Computed values

PBEsol run on AcGaO3 (Cm) finished: static dielectric constant ε0 = 15
r2SCAN run on Sr3Sc2O5Cl2 (I4/mmm) finished: electronic part of the relative permittivity (εel) = 3.64, frequency of the lowest Γ-point optical mode = 5 cm-1, highest Γ-point phonon frequency including LO–TO splitting = 816 cm-1, lowest polar phonon frequency = 5 cm-1
PBEsol run on ThGeH (Cmcm) finished: logarithmically averaged phonon energy ħω_log = 18.0 meV, defect-free London length λL = 47 nm, superconducting coherence length in the clean limit = 355 nm, relative width of the superconducting gap distribution on the Fermi surface = 43 %, λ⟨ω²⟩ = 925 meV²
PBEsol, with polar phonons by Feynman's polaron run on MgZrN2 (R-3m) finished: effective mass of the large electron polaron = 0.401 mₑ
HSE06 run on PON (Ima2) finished: magnetic moment per atom = 0.0 μB per atom
r2SCAN run on Ba2WO5 (P4mm) (remark: without LO-TO splitting) finished: highest phonon wavenumber at q = 0 (without LO–TO splitting) = 778 cm-1
a learned potential, on a structure that the potential relaxed and DFT didn't run on Cs2PdBi6 (P-6) finished: equilibrium volume V0 from ML force field relaxation only (no DFT relaxation) = 38.15 A^3/atom, ΔEf with both energy and relaxation from an ML potential instead of DFT = -0.173 eV atom⁻¹, ΔE_MLIP vs. competing phases (MLIP-relaxed, not DFT-relaxed) = 179 meV/atom
r2SCAN run on MgPtTe (F-43m) finished: ρ(300 K) = 43 μΩ-cm
r2SCAN run on CaGaGe (P63/mmc) finished: ρ(300 K) = 110 μΩ-cm
r2SCAN run on (H3O)PbI3 (R3) finished: decomposition energy (negative if stable) = 26 meV/atom
PBEsol run on YScSe2 (R-3m) finished: logarithmically averaged phonon energy ħω_log = 11.6 meV, defect-free London length λL = 46 nm, superconducting coherence length in the clean limit = 84 nm, relative width of the superconducting gap distribution on the Fermi surface = 69 %, λ⟨ω²⟩ = 174 meV²
DD-r²SCANH with spin-orbit coupling run on trigonal yttrium oxyfluoride finished: calculated energy gap = 8.2 eV; vs measured: band gap = 7.2 eV (powder)
r²SCAN+D4 run on AgHgGaSe3 (C222_1) finished: minimum splitting between the top two valence bands near the VBM = 0.08 eV, minimum eigenvalue of the hole effective-mass tensor = 1.04 mₑ, highest hole effective mass in any crystal direction = 2.01 mₑ, splitting between the top two valence bands at the VBM = 0.23 eV
HSE06 run on half-Heusler HfCoBi finished: calculated energy gap = 1.2 eV
r2SCAN run on KFeSe2 (I-4m2) (remark: or more) finished: highest hole effective mass in any crystal direction = 50 mₑ
PBEsol run on RbIr4Si3 (P4/mmm) finished: electron-phonon resistivity at 300 K along the direction of highest conductivity = 9.33 μΩ-cm, ratio of the resistivity along the least conductive direction to that along the most conductive = 5.42, phonon-limited electrical resistivity at 77 K from the Ziman formula = 2.15 μΩ-cm, temperature coefficient of the phonon-limited resistivity at 300 K = 0.37 % per K, Drude transport lifetime τtr at T = 300 K = 23.6 fs, plasma frequency (PBEsol) = 4.02 eV
HSE06 run on K3BiF6 (Fm-3m) finished: calculated energy gap = 5.8 eV
crystal optics for second-harmonic generation (r²SCAN+rVV10's bands, shifted to HSE06's gap) run on alpha-gallium nitride, wavelength: 1064 finished: birefringence value (Δn) at λ = 1064 nm = 0.031
G0W0 with spin-orbit coupling run on 2H-LiNbS2 finished: calculated energy gap = 1.1 eV
r2SCAN run on niobium dioxide (P6_3/mmc) finished: mass density = 5.44 g cm⁻³, decomposition energy (negative if stable) = 360 meV/atom, cohesive energy per atom = 6.47 eV atom⁻¹, density of states at the Fermi level = 0.45 per eV per atom; vs measured: NbO2 (tetragonal, I41/a): density = 5.9 g/cm³ (theoretical density), cohesive energy = 6.9272 eV per atom (0 K)
r²SCAN+rVV10 run on ordered Hf0.5Ti0.5F4 (Cmmm) (remark: without LO-TO splitting) finished: highest phonon wavenumber at q = 0 (without LO–TO splitting) = 699 cm-1
r²SCAN+rVV10 run on Rb2Pt3Se4 (Fmmm) finished: ΔEf = -0.8 eV atom⁻¹
PBEsol run on NbReSi (P-62m) finished: logarithmically averaged phonon energy ħω_log = 16.5 meV, defect-free London length λL = 93 nm, superconducting coherence length in the clean limit = 25 nm, relative width of the superconducting gap distribution on the Fermi surface = 48 %, λ⟨ω²⟩ = 329 meV²
r²SCAN, of the electrons alone, at long wavelengths run on LiSrP (Pnma) finished: n_max − n_min = 0.042, refraction index = 2.663